Calculated properties

As measured, HfC (Fm-3m) has a C44 of 180 GPa. Calculations on rock-salt HfC (space group Fm-3m) with SCAN yield a single-crystal elastic constant C33 of 539 GPa, a single-crystal elastic constant C44 of 182 GPa and a single-crystal elastic constant C66 of 182 GPa.